DFT results

Formula  Symmetry  Case  observed  Theory  Remark  Theoretical bandgap [eV]
Sn₂ZrS₆  C2/m  2D form, thickness of 2 layers  -  DFT-LDA  -  0.8
KO₃Br  R3m  (11-20)-oriented surface, 14.8 Å thick layer  -  GGA-PBEsol  -  3.9
AlTaO₄ (aluminum tantalate)  I4₁md  (110)-oriented surface, 6.9 Å thick layer  -  vdW-DF-C09  -  3.3
Ga2Al3PSb4  R3m  (11-20) surface, 6.4 Å film  -  GGA-PBEsol  doubtful: the gap is so narrow that the bands may be crossed or inverted  0.0
4H-germanium  -  -  -  HSEsol  -  0.6
Zn₂Mg₂STe₃  Pmm2  -  -  HSE06 hybrid DFT  -  2.1
InAl₅As₆  Cm  (010)-oriented surface, 6.1 Å thick layer  -  r2SCAN meta-GGA  -  0.5
AuLi₃S₂  Ibam  (010)-oriented surface, 5.6 Å thick layer  -  HSE06@PBE  -  3.1
w-boron nitride  -  (11-20)-oriented surface, 11.5 Å thick layer  bulk BN (hexagonal, P63/mmc): band gap = 5.9 eV  WC  -  4.0
BiSb₃Te₆  Pm  2D form, thickness of 2 layers  bulk BiSb3Te6 (alloy, R-3m): band gap = 0.17 eV (FTIR absorption edge)  HSEsol  -  0.6
GaIn₂N₃  Cmc2₁  (100)-oriented surface, 15.6 Å thick layer  -  DFT-LDA  -  0.5
HgAgTeI  Pmma  -  -  r2SCAN0  -  3.0